DFT results

## hexagonal B2 Li1 Zn1 (space group P6̄m2)
GGA-PBE results
volume per atom: 10.4 Å³ per atom

## SiO2 (space group I41/amd), +3% biaxial strain in the (100) plane
non-SCC DFTB (tight binding) results
total energy per atom referenced to zero strain: 24.69 meV atom⁻¹
average in-plane stress (σxx + σyy)/2 (tensile > 0): 15.23 GPa

## C15 Laves phase BaPd₂ (space group Fd3̄m), biaxially strained by +1.6% in the (001) plane
RPBE results
volume per atom: 23.2 Å³ per atom

## rhombohedral C1 La1 Lu1 O1 (space group R3m), under uniaxial strain of +3% in the [0001] direction
SevenNet-0 (machine-learned potential) results
volume per atom: 16.8 Å³ per atom

## monoclinic ordered Ge₀.₅Si₂.₅N₄ (space group Pm), under uniaxial strain of -1.6% in the [100] direction
GGA-PBE results
distance from silicon to the furthest atom in its first coordination sphere: 1.769 Å
average lateral strain: 0.435 %

## BaSrHf2O6 (space group P4/mmm), +1.5% biaxial strain in the (110) plane
GGA-PBEsol results
total energy per atom referenced to zero strain: 6.248 meV atom⁻¹
average in-plane stress (σxx + σyy)/2 (tensile > 0): 4.855 GPa

## orthorhombic Al2 O5 Sn1 (space group Cmcm)
GGA-PBEsol results
remark: doubtful
hole effective mass mh* harmonically averaged over directions: 1.577 m_0

## monoclinic Mo2 N4 Nb1 Zr1 (space group P2/m), under biaxial strain of +1.5% in the (001) plane, other dimensions fixed
GGA-PBEsol results
mean density of states in a window of roughly ±0.2 eV centred on EF: 0.340 states/eV per atom
total energy per atom referenced to zero strain: 10.46 meV atom⁻¹
average in-plane stress (σxx + σyy)/2 (tensile > 0): 10.22 GPa

## tetragonal Br6 Ge1 K2 (space group P4/mnc), constrained to the K₂SnBr₆ lattice
GGA-PBE results
computed band-gap energy: 1.08 eV

## tetragonal Ag1 In2 (space group I4/mcm), constrained to the NiIn₂ lattice
GGA-PBE results
computed band-gap energy: 0.00 eV
expt.: unstrained Ag1 In2 (C16, I4/mcm): band gap 0 eV (a metal, no gap)

## orthorhombic F2 Fe1 O6 V3 (space group Amm2)
PBE+U results
formation energy: -2.47 eV/atom

## GeSi7 (space group P-43m)
rSCAN results
computed Eg (direct): 0.590 eV

## Cu2InAlO4 (space group P2/m), +0.75% uniaxial strain along [010]
GGA-PBEsol results
volume per atom: 11.8 Å³ per atom

## tetragonal As1 Ba1 P1 Pd2 (space group P4/mmm)
GGA-PBEsol results
lattice constant a: 4.265 Å
lattice parameter c: 11.43 Å
mass per unit volume: 7.285 g/cc
⟨dNN⟩: 2.658 Å
d_min(As–first shell): 2.531 Å
distance from arsenic to the furthest atom in its first coordination sphere: 2.726 Å

## 2H-copper(I) gallium oxide (space group P6₃/mmc)
GGA-PBE results
remark: without LO-TO splitting
maximum zone-center phonon frequency (no LO-TO splitting): 717 cm^-1
expt.: CuGaO2 (rhombohedral delafossite, R-3m): highest zone-centre phonon 729 cm⁻¹ (Raman spectroscopy)

## Ru2CoNiSi8 (space group Cm)
PET-OMat-S (machine-learned potential) results
formation energy: -0.40 eV/atom

## cubic Co1 Fe1 Mn2 (space group Fm3̄m)
PET-OMat-S (machine-learned potential) results
formation energy: 0.03 eV/atom

## hexagonal Mo1 Pb2 (space group P6₂22)
r²SCAN results
volume per atom: 22.1 Å³ per atom

## tetragonal Bi1 O6 Sr2 Ti1 (space group P4/mmm)
MACE-MPA-0 (machine-learned potential) results
softest optical mode frequency at q = 0 (negative if unstable): -263.5 cm^-1

## HfZr5N6 (space group P-6m2)
r²SCAN results
lattice constant a: 3.177 Å
lattice parameter c: 16.44 Å
mass per unit volume: 8.303 g/cc
⟨dNN⟩: 2.285 Å
d_min(Zr–first shell): 2.290 Å
distance from zirconium to the furthest atom in its first coordination sphere: 2.303 Å

## monoclinic Mo2 S7 Se1 W2 (space group Cm), under uniaxial strain of -1% in the [001] direction
PBE+D3(BJ) results
volume per atom: 17.5 Å³ per atom

## WO3 (space group P4/nmm), +1.5% uniaxial strain along [001]
PW91 results
volume per atom: 14.5 Å³ per atom
expt.: unstrained WO3 (P4/nmm): volume 13.83 Å³/atom (diffraction)

## tetragonal perovskite barium metatitanate, biaxially strained by -1% in the (100) plane
r²SCAN results
total energy per atom referenced to zero strain: 1.909 meV atom⁻¹
average in-plane stress (σxx + σyy)/2 (tensile > 0): -2.474 GPa

## trigonal Ag2 Au9 Cu1 In3 (space group P3m1), at p = 6 GPa
GGA-PBE results
lattice constant a: 4.510 Å
lattice parameter c: 16.65 Å
mass per unit volume: 13.57 g/cc
⟨dNN⟩: 2.687 Å
d_min(Au–first shell): 2.544 Å
distance from gold to the furthest atom in its first coordination sphere: 3.348 Å

## ScInN2 (space group R-3m)
GGA-PBEsol results
electron effective mass m*: 0.69 m_0

## trigonal La2 Lu1 O6 Y1 (space group P3m1), P3m1 ordering, 40% unlike pairs
HSE06@PBE results
computed band-gap energy: 5.99 eV

## orthorhombic Cd1 Se1 Te1 Zn1 (space group Pmm2)
DFT-LDA results
remark: without LO-TO splitting
maximum zone-center phonon frequency (no LO-TO splitting): 194 cm^-1

## Ba2ZrFeO6 (space group Fm-3m)
GGA-PBEsol results
remark: doubtful: it includes the strain energy of another functional's geometry
formation energy: -2.69 eV/atom

## cubic perovskite caesium lead chloride
MS2 results
computed Eg (direct): 2.219 eV

## orthorhombic aluminum orthotantalate (space group Cmmm)
GGA-PBE results
softest optical mode frequency at q = 0 (negative if unstable): 94.23 cm^-1
mean clamped-ion dielectric constant: 4.657
n∞ (orientational average): 2.158

## PbPSe3 (space group P21/c)
DFT-LDA results
hole effective mass mh* harmonically averaged over directions: 0.853 m_0

## LaSi2 (space group I4/mmm)
GGA-PBEsol results
mass per unit volume: 4.398 g/cc
⟨dNN⟩: 2.475 Å
lattice constant a: 4.253 Å
lattice parameter c: 8.143 Å
average distance from the Si site to its first coordination shell: 2.235 Å
expt.: LaSi2 (tetragonal, I41/amd): density 5.14 g/cm³ (theoretical density)